Computed values

Si; r2SCAN meta-GGA; phonon-induced slope of Eg(T) at 300 K without thermal expansion -0.22 meV/K; zero-point vibrational correction to the bandgap without lattice expansion -62 meV; constant-volume vibrational band-gap renormalisation at 300 K -100 meV
wurtzite AlSb; HSE06 + spin-orbit coupling; conductivity-to-relaxation-time ratio (undoped, a direction, 900 K) 0.0020 ×10¹⁸ per Ω m s; intrinsic c-axis conductivity normalised by the relaxation time τ at 900 K 0.0013 ×10¹⁸ per Ω m s
Bi6WO12 in R-3; r2SCAN+rVV10; average linear thermal expansion coefficient at 1000 K 8.9 ppm/K
Al2GeO in I-42d; r2SCAN meta-GGA; Δa/a0 in percent at a ΔV/V0 of 1% 0.39; percent c-axis strain at 1% volumetric strain 0.21
GaTaO4 in C2/m, for T = 600 K; r2SCAN meta-GGA; phonon thermal conductivity (κph) 4.5 W m⁻¹ K⁻¹; lattice thermal conductivity κ_pure of isotopically pure material 4.5 W m⁻¹ K⁻¹; lattice thermal conductivity including grain-boundary scattering (100 nm grains) 3.1 W m⁻¹ K⁻¹; thermal diffusivity α (lattice only) 1.5 mm²/s; isochoric heat capacity Cv 3.04 MJ/(m³ K); heat-capacity-weighted anharmonic phonon linewidth as a percentage of frequency 5.2
As2TeSe2 in C2/m; HSE06 + spin-orbit coupling; intrinsic electrical conductivity divided by the relaxation time at 600 K 0.0013 ×10¹⁸ per Ω m s; intrinsic electrical conductivity divided by the relaxation time at 900 K 0.046 ×10¹⁸ per Ω m s
rhombohedral InSe; r2SCAN+rVV10 and r2SCAN; phonon frequency ω of the mode with the highest Raman intensity 114 1/cm; percentage share of the strongest Raman line in the spectrum's area 90; Raman efficiency (strongest line) 11000 ×10⁻⁹ per cm per sr; total Raman scattering efficiency S 12000 ×10⁻⁹ per cm per sr; mean optical dielectric constant 7.23; vs observed: electronic permittivity 7 (layered, along c, reflectivity)
Mg3Nb6O11 in P-3m1; r2SCAN + spin-orbit coupling (remark: The undoped crystal's own electrons and holes change the coefficient by 10 μV/K or more up to 10¹⁹ per cm³ at 600 K and up to 10²⁰ at 900 K, and the second set's often at heavier doping and lower temperature too. Those values, of which some even have their sign reversed, hang on the gap, and on giving electrons and holes the same relaxation time. r2SCAN usually makes a gap too narrow. HSE06 gives these bands a gap of 1.20 eV); conductivity-to-relaxation-time ratio (undoped, a direction, 300 K) 0.00038 ×10¹⁸ per Ω m s; conductivity-to-relaxation-time ratio (undoped, a direction, 600 K) 0.11 ×10¹⁸ per Ω m s; conductivity-to-relaxation-time ratio (undoped, a direction, 900 K) 0.87 ×10¹⁸ per Ω m s; intrinsic c-axis conductivity normalised by the relaxation time τ at 300 K 0.00029 ×10¹⁸ per Ω m s; intrinsic c-axis conductivity normalised by the relaxation time τ at 600 K 0.078 ×10¹⁸ per Ω m s; intrinsic c-axis conductivity normalised by the relaxation time τ at 900 K 0.57 ×10¹⁸ per Ω m s
CdSiN2 in I-42d, for T = 600 K; r2SCAN meta-GGA; phonon frequency below which 50% of the heat is carried 62 1/cm; phonon frequency below which 90% of the heat is carried 319 1/cm
orthorhombic NdCoO3 in Pnma, at 300 K; r2SCAN+U; median heat-carrier MFP 62 nm; median group velocity vg of the heat carriers 3.2 km/s; thermal-conductivity-weighted median phonon lifetime 18 ps
Y2Bi4S9 in P-3c1, for T = 300 K; r2SCAN+rVV10; 50% quantile of the κL-weighted phonon frequency distribution for a 100 nm grain size 33 1/cm; 90% quantile of the κL-weighted phonon frequency distribution for a 100 nm grain size 98 1/cm
Na2LiAlP2 in Cmce; r2SCAN meta-GGA; RMS atomic displacement (Al, a axis, 298 K) 0.083 Å; rms displacement u_rms of Al along [010] at T = 298 K 0.092 Å; rms displacement of Al along c at 298 K 0.085 Å; RMS atomic displacement (P, a axis, 298 K) 0.087 Å; rms displacement u_rms of P along [010] at T = 298 K 0.092 Å; rms displacement of P along c at 298 K 0.090 Å
BaGaAlO4 in C2; r2SCAN meta-GGA (remark: signs depend on the cell's orientation); second harmonic generation (SHG) coefficient d23 1.14 pm/V; second harmonic generation (SHG) coefficient d22 -0.53 pm/V; second harmonic generation (SHG) coefficient d16 -0.45 pm/V; second harmonic generation (SHG) coefficient d14 -0.36 pm/V
La2Si3O9 in P63/m, at 300 K; r2SCAN meta-GGA; third-order force as a percentage of the second-order force for classical thermal displacements 13; 4ph percentage of the scattering rate of heat-carrying modes 14; percentage contribution of tunneling to thermal conductivity 11
BeIn2Se4 in I-42m, at 300 K; r2SCAN+rVV10; median heat-carrier MFP 100 nm; median group velocity vg of the heat carriers 2.0 km/s; thermal-conductivity-weighted median phonon lifetime 42 ps
SnTeSe4 in P2/m; r2SCAN+rVV10; arithmetic mean of the phonon frequencies 123 1/cm; Debye temperature from the mean phonon frequency 236 K; width of the widest forbidden frequency range between phonon bands 0 1/cm; zero-point vibrational energy (ZPVE) 22.9 meV per atom; specific heat at constant volume at 298 K 0.257 J/(g K)